Simulation summary

AlGa2As3 (space group No. 156) by r2SCAN → bulk modulus 74 GPa
VTaN2 (space group No. 174), uniaxially strained by +1.5% along [1-100] by PBEsol → volume 10.2 Å³/atom
Ag4ScKO4 (space group No. 119), at 5 GPa by mBJ → hole mass (harmonic mean over directions) 1.883 m_e
GeBi2STe3, sheet by LDA → lattice constant a 4.143 Å, mean distance to the nearest neighbour 2.884 Å, height between the outermost atoms 10.51 Å, shortest distance from Ge to its first shell of neighbours 2.775 Å, longest distance from Ge to its first shell of neighbours 2.980 Å
PrBi2O4I (space group P4/mmm), +1% uniaxial strain along [100] by SevenNet-l3i5 (machine-learned potential) → volume 20.0 Å³/atom; vs experiment: unstrained PrBi2O4I (P4/mmm): volume 18.94 Å³/atom (diffraction)
Mo3W4 (space group No. 42), uniaxially strained by -2% along [010] by PBEsol → volume 15.5 Å³/atom
ordered Sn0.25Ge0.75O (space group No. 6) by rev-vdW-DF2 → volume 16.7 Å³/atom
hafnium orthosilicate (HfSiO4) (space group No. 4) by PBE → computed smallest direct gap 4.689 eV